DFT results

According to TM, trigonal Ta4Nb2C3 [P31m] has a volume of 13.8 Å³ per atom.
At the GGA-PBEsol level, In4BiSb3 [I4mm] (at 2 GPa) shows a volume of 26.8 Å³ per atom.
At the r²SCAN level, orthorhombic ZrAgInAl [Pmmm] shows a volume of 19.2 Å³ per atom.
According to rigid-ion Morse (force field), orthorhombic SiO2 [Ibam] has a volume of 12.1 Å³ per atom. In the lab, SiO2 (P3121) shows a volume of 12.58 Å³/atom (diffraction).
According to PET-OMat-S (machine-learned potential), rhombohedral YSc2AlN4 [R-3m] has a volume of 11.5 Å³ per atom.
According to PET-OMat-S (machine-learned potential), tetragonal Ru3InSiGe [I4/mmm] has a volume of 14.5 Å³ per atom.
At the SOGGA level, orthorhombic BaSrPt2Ge6 [Amm2] (uniaxial strain ε = -1% along [001]) shows a volume of 20.3 Å³ per atom.
At the GAM level, tetragonal Be2STe [I-42d] (biaxial ε_∥ = +3.6%, (001) plane) shows a volume of 19.7 Å³ per atom.
According to MACE-MPA-0 (machine-learned potential), rhombohedral Zr2MnZn3 [R-3m] has a volume of 16.5 Å³ per atom.
At the LAK level, Ti3TaIn2 [P4/mmm] (at 7.5 GPa) shows a volume of 18.3 Å³ per atom.
According to PET-OMAD-S (machine-learned potential), cubic CuInGe [F-43m] has a volume of 19.5 Å³ per atom.
At the GGA-PBEsol level, LaBiAl2O6 [Imm2] shows a volume of 10.8 Å³ per atom.